Calculated properties

Within GGA-PBEsol, Co3Ni2Si10 [Immm] (+3% biaxial strain in the (001) plane) is found to have a volume of 13.0 Å³/atom.

Within MEAM (force field), monoclinic Fe3Mn2Ni5 [P2/m] ((001) biaxial strain, ε = -3%) (remark: doubtful: it relaxed to a cell whose proportions differ from the given one's by over 8%) is found to have an energy relative to the unstrained cell of 20.21 meV/atom and a mean in-plane stress, positive in tension of -9.618 GPa.

rhombohedral Al2In3PSb4 [R3m] was studied in MACE-MPA-0 (machine-learned potential), where its formation energy equals -0.15 eV/atom.

In experiments on ScN (Fm-3m), the volume is 10.94 Å³/atom (diffraction). Within MS2, rock-salt scandium mononitride [Fm-3m] is found to have a volume of 11.4 Å³/atom.